Task: estimate the r2SCAN meta-GGA result for Ca2ZrNi9 (R-3m).
Answer: volume 13.7 Å³/atom

Q: What does r2SCAN meta-GGA give for AgGeF5 (C2/c)?
A: The electron density of states mass is 0.53 m_e, the effective density of conduction states at 300 K is 9.7e+18 per cm³, the distance to the next conduction band is 3.24 eV, the hole mass is 50 m_e, the hole density of states mass is 38 m_e and the effective density of valence states at 300 K is 6e+21 per cm³.

Q: What does r2SCAN meta-GGA give for TiCrGaC (P6_3mc)?
A: The mean Bader charge (Ti) is 1.49 e, the mean Bader charge (Cr) is 1.00 e, the mean Bader charge (Ga) is -0.69 e and the mean Bader charge (C) is -1.79 e.

Q: What does r2SCAN meta-GGA give for In3Ga4Sn (Pmmn)?
A: The mean Bader basin volume (In) is 25.2 Å³, the mean Bader basin volume (Ga) is 20.5 Å³ and the mean Bader basin volume (Sn) is 26.1 Å³.

Task: estimate the r2SCAN+rVV10 result for K3Tb3HfS8 (R-3m).
Answer: nearest neighbours (Hf–S) 2.58 Å, nearest neighbours (Tb–S) 2.73 Å and nearest neighbours (K–S) 3.15 Å

As measured, Ca3MnH12S2O17 (P-62c) has a volume of 9.75 Å³/atom (293 K, diffraction).
Task: estimate the r2SCAN+U result for Ca3Mn(SO4)2(OH)6·3H2O (P6_3/mmc).
Answer: volume 9.6 Å³/atom

Task: estimate the r2SCAN meta-GGA result for Cs3HgF6 (P2_1/c).
Answer: mean Bader charge (Cs) 0.92 e, mean Bader charge (Hg) 1.58 e and mean Bader charge (F) -0.73 e

Task: estimate the r2SCAN meta-GGA result for Y3ScGa12 (P4/mmm).
Answer: mean Bader basin volume (Y) 15.1 Å³, mean Bader basin volume (Sc) 11.5 Å³ and mean Bader basin volume (Ga) 20.0 Å³

Q: What does r2SCAN+rVV10 give for Gd7RuI12 (R-3)?
A: The elastic constant (C11) is 44.7 GPa, the elastic constant (C12) is 13.7 GPa, the elastic constant (C13) is 13.9 GPa, the elastic constant (C33) is 38.8 GPa, the elastic constant (C44) is 14.6 GPa and the elastic constant (C14) is 2.9 GPa.

Q: What does r2SCAN meta-GGA give for Ba3Sc2O7 (I4/mmm)?
A: The states at the Fermi level per eV per atom of its element (Ba 5d) is 0.060, the states at the Fermi level per eV per atom of its element (Sc 3d) is 0.038 and the states at the Fermi level per eV per atom of its element (O 2p) is 1.02.

Q: What does r2SCAN meta-GGA give for Cs2AgScF6 (Fm-3m)?
A: The distance to the next valence band is 0.00 eV.

In the lab, ZnS (phase not stated) shows an electron mass of 0.28 m_e (at Γ).
Q: What does r2SCAN meta-GGA give for ZnS (P3m1)?
A: The electron effective mass is 0.22 m_e.